Simulation summary

* ZrPd6Ga [No. 38], biaxial ε∥ = +1%, (001) plane: HISS calculated bandgap 0.00 eV
* TiAuNiGa [No. 216]: r2SCAN meta-GGA crystal density 10.62 g cm⁻³, average nearest-neighbor distance 2.667 Å, unit-cell edge length a 6.158 Å, mean distance between the gold site and the 8 closest atoms 2.667 Å
* Cd4SnSe5 [No. 139]: BEEF-vdW average volume per atom 25.2 Å³/atom
* ZnAuAg3 [Cm], Cm order with 100% unlike pairs: r2SCAN meta-GGA N(E) within ~0.4 eV of EF 0.256 states/eV per atom
* TiPdNiAl [P-6m2], +2% biaxial strain in the (10-10) plane, other dimensions held: r2SCAN meta-GGA average nearest-neighbor distance 2.523 Å, min. Ti–1NN distance 2.680 Å, maximum distance from Ti to its first-shell neighbors 3.022 Å
* Sc6ZnTe2 [P-62m]: PET-OMat-S (machine-learned potential) arithmetic mean of the Voigt and Reuss shear moduli 35.55 GPa, polycrystalline Young's modulus (Hill) 91.11 GPa, C11 114.6 GPa, C12 54.06 GPa, C13 51.44 GPa, C33 88.28 GPa
* RbZrBr3 [No. 194], in the RbTiBr3 lattice: r2SCAN meta-GGA (remark: doubtful: it relaxed to a cell whose proportions differ from the given one's by over 8%) N(E) within ~0.2 eV of EF 0.755 states/eV per atom
* ordered Ga0.5Al0.5P0.5As0.5 [No. 156]: BEEF-vdW calculated bandgap 1.03 eV
* C10H2F4O2S [No. 2]: PBEsol+D3(BJ) calculated smallest direct gap 2.947 eV
* FePd2Co2Pt4 [Cm]: r2SCAN meta-GGA net magnetic moment μ 1.04 μB per atom
* hexagonal close-packed Ni, -1.5% [0001] uniaxial strain: DFT-LDA net magnetic moment μ 0.60 μB per atom; vs experiment: unstrained Ni (Fm-3m): saturation moment per atom = 0.616 μB (extrapolated to 0 K)
* Fe3Co2PdNi6 [No. 25]: DFT (PBEsol) unit-cell edge length a 3.529 Å, b-axis lattice constant 3.532 Å, c 10.57 Å, crystal density 9.375 g cm⁻³, average nearest-neighbor distance 2.456 Å
* SiF4 [No. 217]: r2SCAN+D3(BJ) arithmetic mean of the Voigt and Reuss shear moduli 4.80 GPa, polycrystalline Young's modulus (Hill) 12.45 GPa, C11 12.08 GPa, C12 9.19 GPa, C44 10.09 GPa
* MnAl2Ge [No. 63], magnetic ordering: ferromagnetic: DFT (PBEsol) net magnetic moment μ 0.09 μB per atom
* BaYPdNiO5 [P4mm]: r2SCAN-L N(E) within ~0.2 eV of EF 0.304 states/eV per atom
* TaPd [No. 129]: DFT (PBEsol) calculated bandgap 0.00 eV
* Pd4Ag5 [Immm]: EAM (force field) average volume per atom 15.9 Å³/atom
* L21 MnCo2Ge: PBEsol+SOC N(E) within ~0.2 eV of EF 0.312 states/eV per atom, maximum local spin moment 2.993 μB, largest orbital moment magnitude on any atom 0.028 μB; vs experiment: ordered moment = 3.25 μB (for Mn, XMCD)
* cubic KCdF3: HSE06 hybrid DFT calculated smallest direct gap 6.848 eV, 50th-percentile optical transition energy 16.26 eV
* YMn3Al3GaO12 [No. 148], all spins aligned parallel: HSE06 hybrid DFT calculated bandgap 4.46 eV
* TiMo2Pt2Al4 [C222], at 4 GPa: HSE12s+SOC calculated bandgap 0.00 eV
* C6H6N2O4S [No. 9], 3 GPa: HSE06+D3 unit-cell edge length a 7.156 Å, b-axis lattice constant 13.92 Å, c 6.837 Å, crystal density 1.975 g cm⁻³, average nearest-neighbor distance 1.178 Å, min. C–1NN distance 1.077 Å
* Mn4N [No. 221], -0.8% [111] uniaxial strain: DFT (PBEsol) (remark: doubtful) net magnetic moment μ 0.31 μB per atom; vs experiment: unstrained Mn4N (Pm-3m): saturation moment per atom = 0.228 μB (powder, 77 K, Faraday balance)
* Ga2B5N6P [No. 160]: DFT (PBEsol) N(E) within ~0.4 eV of EF 0.049 states/eV per atom